At the PBE level, Bi substituting for Si in SiGe3 (P-4m2) (1 in 8) (remark: doubtful: it includes the strain energy of another functional's geometry) shows a ΔE_sub of 1.09 eV.

In experiments on Ge2SSe (alloy, Pnma), the ionisation energy is 5.6 eV (XPS). According to WC, a sheet of Ge2SSe (P21/m) (1 layer) has an ionization energy of 4.69 eV.

According to MACE-MPA-0 (machine-learned potential), In2AlGaO6 (No. 146) has a K_0 of 180 GPa.

According to LDA, ThPd2Si2 (No. 139) has a V/N of 17.1 Å³ per atom.

At the PBEsol level, the (101) facet of Ce2BiO2 (No. 139) (film 3.8 angstroms in thickness) shows an average nearest-neighbor distance of 2.384 Å, a separation of the film's two opposite outermost atomic planes of 1.998 Å and a smallest interatomic separation of 2.198 Å.

According to PBE, the (001) facet of orthorhombic NiSi (No. 62) (film 13.8 angstroms in thickness) (remark: doubtful: it includes the strain energy of another functional's geometry) has a surface energy γ of 1.92 J/m2.

According to PBEsol, Mg3CdHg5Zn3S12 (No. 157) has a theoretical density of 5.310 g/cm3, an average nearest-neighbor distance of 2.427 Å, a lattice constant a of 6.955 Å, a c of 13.21 Å, a mean Cd–neighbor distance (4 nearest neighbors) of 2.502 Å and a mean Hg–neighbor distance (4 nearest neighbors) of 2.525 Å.

According to rVV10, a P(S) center (site 3 of 3) in W2S3Se (No. 156) (1-in-12 replacement) has a ΔE_sub of 1.66 eV.

According to rSCAN, a neutral Al vacancy in RhCuAl2 (P4/mmm) (32-atom cell) has a N(E) within ~0.4 eV of E_F of 0.322 states/eV per atom.

According to PBEsol, Sc2InAl2N5 (No. 12) has a lattice constant a of 5.328 Å, a unit-cell edge length b of 3.078 Å, a c of 12.71 Å, a theoretical density of 5.292 g/cm3, an average nearest-neighbor distance of 2.147 Å and a mean Al–neighbor distance (6 nearest neighbors) of 2.096 Å.

According to PBE, the (110) surface of PtNiSi2 (P4mm) (4.6 Å film) has a work function Φ of 4.96 eV.

At the PET-MAD-S 1.6 (machine-learned potential) level, In3AlGaP5 (No. 8) shows a polycrystalline longitudinal sound velocity of 5.299 km s⁻¹, a polycrystalline transverse sound velocity of 2.956 km s⁻¹ and a θ_D^el of 342.4 K.